DFT results

When HfZrNi6 intermetallic [P-6m2, no. 187] is calculated with vdW-DF-C09, the density of states within about 0.2 eV of the Fermi level is 0.246 states/eV per atom. We ran LDA on the hafnium titanium vanadium nitride Hf2Ti2VN5 [I4/mmm, no. 139] (remark: doubtful: the cells may be in different spin or electronic states, so their differences needn't come from the stated change) and found that its density of states within about 0.2 eV of the Fermi level is 0.483 states/eV per atom. We ran PBE on zinc-blende AlP [F-43m] (+3% biaxial strain in the (111) plane, other dimensions held) and found that its mean electronic relative permittivity is 8.281, its long-wavelength refractive index (mean over directions) is 2.878 and its birefringence (extraordinary less ordinary index) is -0.040. Experiment gives unstrained AlP (F-43m) an electronic permittivity of 7.54. Experiment gives unstrained AlP (zincblende, F-43m) a refractive index of 3 (at 500 nm). When NiVAs2 [Pmn21] is calculated with PBEsol, the density is 7.517 g/cm³, the mean distance to the nearest neighbour is 2.393 Å, the lattice constant a is 3.367 Å, the lattice constant b is 5.538 Å, the lattice constant c is 6.147 Å and the mean distance from the Ni site to its 10 nearest neighbours is 2.633 Å. We ran HSE06@PBE on the gallium aluminum oxide GaAlO3 [R3, no. 146] (biaxially strained by +3% in the (0001) plane) and found that its calculated band gap is 4.96 eV. In the lab, GaAlO3 (alloy, R-3c) shows a band gap of 6.45 eV (film, XPS energy-loss onset). We ran PET-OMAD-S+D3(BJ) (machine-learned potential) on the indium gallium selenide In3GaSe4 [P3m1, no. 156] and found that its formation energy is -0.43 eV/atom. When HfMg2GeO6 [R3, no. 146] (biaxially strained by +2.25% in the (0001) plane) is calculated with PBE, the mean electron effective mass is 0.43 m_e. When the cesium rubidium strontium iodide CsRbSr2I6 [P4/mmm, no. 123] is calculated with PBEsol, the lattice constant a is 6.333 Å, the lattice constant c is 12.67 Å, the density is 3.776 g/cm³, the mean distance to the nearest neighbour is 3.427 Å, the shortest distance from Cs to its first shell of neighbours is 4.478 Å and the longest distance from Cs to its first shell of neighbours is 4.489 Å.